Crystal; Symmetry; Case; Method; Remark; Result; measured
tetragonal NiCo2Fe3 (110) surface; P4/mmm, No. 123; 6.0 Å thick film; MACE-MPA-0 (machine-learned potential); -; E_surf 2.19 J/m^2; -
scheelite hafnium germanate; -; -; PBEsol; -; "unit cell dimension a 4.867 Å; c lattice constant 10.48 Å; D_calc 8.432 g/cm³; avg. NN distance rNN 1.849 Å; shortest nearest-neighbor distance 1.793 Å"; a = 4.85, c = 10.5 Å (scheelite)
Sr2MgWO6; I4/m; (100) surface, 5.5 Å film; PBEsol; -; electron affinity χ 2.16 eV; -
monoclinic SnTaTe4; P2/m, No. 10; nanosheet, 1 monolayer; LDA; -; work function φ 5.35 eV; -
D0a Ni3Nb (100) surface; -; 6.4 Å thick film; PBE; -; mean density of states in a window of roughly ±0.2 eV centred on EF 0.523 states/eV per atom; -
rock-salt lead(II) selenide; Fm-3m, No. 225; neutral F interstitial defect, supercell of 32 atoms, under selenium-rich conditions; r2SCAN; -; formation enthalpy -1.99 eV; -
rhombohedral CrTiC2 (11-20) surface; R-3m, No. 166; 4.4 Å thick film; PBEsol; doubtful; work function φ 4.33 eV; -
rhombohedral Zn4MgSSe4; R3m, No. 160; Li incorporated on the Zn sublattice (site 2 of 4), 1-in-12 replacement; PBEsol; -; ΔE_sub 0.20 eV; -
trigonal LaLuO3 (lanthanum lutetium oxide); P3m1, No. 156; Hf incorporated on the Lu sublattice, 1-in-6 replacement; PBE; -; "total spin magnetic moment of the cell 1.002 μB; maximum site-projected spin moment 0.178 μB"; -
rock-salt InN; Fm-3m; neutral N vacancy, 32-atom cell, In-rich; SevenNet-0 (machine-learned potential); -; formation enthalpy 1.75 eV; -
Ni (nickel); -; (110) surface, 9.8 Å thick film; PBE; -; work function φ 4.48 eV; work function = 5.04 eV (fcc, single crystal, (110) face, photoemission)
LiGeSiN3; Cm; -; PBE; -; "speed of sound (shear waves, polycrystal) 5.098 km s⁻¹; ΘD (elastic) 762.2 K"; -
ε-FeSi; P213; Co substituting for Fe, 25% Co; rSCAN; doubtful: the moment doesn't fit the electron count, so bands are partly filled on this k-mesh; "total spin magnetic moment of the cell 3.15 μB; maximum site-projected spin moment 1.135 μB"; -
orthorhombic ZrZn2Cu4GeS8; Amm2, No. 38; -; PBE; -; direction-averaged hole mass mh (harmonic mean) 0.466 m₀; -
Sr5CdO6; Pmmm; Pb substituting for Sr (site 3 of 3), 1 in 10; HSE06; -; "theoretical max. energy gap near EF 2.722 eV; theoretical energy of the lowest unoccupied state relative to the highest occupied state 2.722 eV"; -
triclinic Sn2Mg4SiGeN8; P1, No. 1; -; LAK; -; CBM effective mass 0.27 m₀; -
AlOF; Pmmn; -; PBE+D3(BJ); -; atomic volume 10.0 Å³ per atom; -
rhombohedral Al2AsSb; R3m, No. 160; neutral Al vacancy (next to 1 As and 3 Sb), 28-atom simulation cell; PBEsol; doubtful; "total spin magnetic moment of the cell 0.111 μB; maximum site-projected spin moment 0.008 μB"; -
triclinic Al3Ga2As5; P1, No. 1; neutral Ga vacancy (site 1 of 2), 30-atom host supercell, chemical potentials taken from the elemental phases; SevenNet-l3i5 (machine-learned potential); -; formation enthalpy 2.28 eV; -
GaGeTe; -; neutral Ge vacancy in a sheet, 24-atom cell; PBEsol; -; theoretical energy of the lowest unoccupied state relative to the highest occupied state 0.000 eV; -
monoclinic MoW3Se4Te4; Pm, No. 6; -; HSEsol; -; theoretical band gap 1.18 eV; -
Ru2Ir; Immm; (100) surface, 5.4 Å film; r2SCAN; -; mean density of states in a window of roughly ±0.2 eV centred on EF 1.163 states/eV per atom; -
α-cristobalite germanium oxide (001) surface; -; 5.5 Å thick film; HSE06@PBE; -; theoretical minimum direct band gap 3.908 eV; bulk GeO2 (rutile, P42/mnm): band gap = 4.68 eV
rhombohedral CrSiTe3 (chromium silicon telluride); R-3, No. 148; -; HSEsol; doubtful: the step to a band edge, which was taken from another method's bands, may not hold here; theoretical band gap 0.88 eV; band gap = 0.4 eV (layered rhombohedral R-3, single crystal, 300 K, UV-visible absorption)